First-principles data

Q: What does WC give for ZnCd3Se4 in P-43m?
A: The atomic volume is 26.9 Å³ per atom.

Task: estimate the MACE-MPA-0 (machine-learned potential) result for the strontium calcium hafnium oxide Sr2CaHf3O9 in P4/mmm (at 4.5 GPa).
Answer: atomic volume 13.7 Å³ per atom

Task: estimate the PBE+D3(BJ) result for CdSnO2 in P4mm.
Answer: atomic volume 17.0 Å³ per atom

Task: estimate the GGA-PBEsol result for alpha-CsPbI3 in Pm-3m.
Answer: atomic volume 49.2 Å³ per atom
Measurements on CsPbI3 (Pnma) find a volume of 44.39 Å³/atom (293 K, diffraction).

Q: What does r2SCAN+D3(BJ) give for GaBNAs in P-6m2?
A: The atomic volume is 17.5 Å³ per atom.

Task: estimate the GGA-PBE result for ScAl2N3 in Cm (-1.2% uniaxial strain along [100]).
Answer: atomic volume 11.8 Å³ per atom

Q: What does GGA-PBEsol give for Ga2AsBi in P-4m2?
A: The atomic volume is 22.0 Å³ per atom.

Q: What does GGA-PBEsol give for NiO in Fm-3m (remark: doubtful)?
A: The atomic volume is 8.6 Å³ per atom.
In experiments on it, the volume is 9.12 Å³/atom (diffraction).

Q: What does GGA-PBEsol give for MgCd2PAs in P3m1 (+2.4% uniaxial strain along [11-20])?
A: The atomic volume is 21.1 Å³ per atom.

Task: estimate the rigid-ion Morse (force field) result for the barium strontium oxide BaSrO2 in R-3m (-3% biaxial strain in the (0001) plane).
Answer: atomic volume 18.2 Å³ per atom

Q: What does r²SCAN give for ZrAl2 (zirconium dialuminide) in Fd-3m?
A: The atomic volume is 17.6 Å³ per atom.

Task: estimate the GGA-PBE result for B2 TiRu (+1.2% uniaxial strain along [110]).
Answer: atomic volume 14.7 Å³ per atom
In experiments on unstrained TiRu (Pm-3m), the volume is 14.42 Å³/atom (diffraction).

Task: estimate the MACE-MPA-0 (machine-learned potential) result for Ni4GeSi3 in Pm (-0.8% biaxial strain in the (001) plane).
Answer: atomic volume 12.4 Å³ per atom

Task: estimate the WC result for In7AlAs8 in Pmm2 (+4.5% biaxial strain in the (001) plane).
Answer: atomic volume 28.9 Å³ per atom

Q: What does GGA-PBE give for intermetallic CuMo in P4/mmm?
A: The atomic volume is 13.9 Å³ per atom.

Task: estimate the rev-vdW-DF2 result for NbW2Mo3S6Se6 in P-62m (-1.5% uniaxial strain along [0001]).
Answer: atomic volume 19.0 Å³ per atom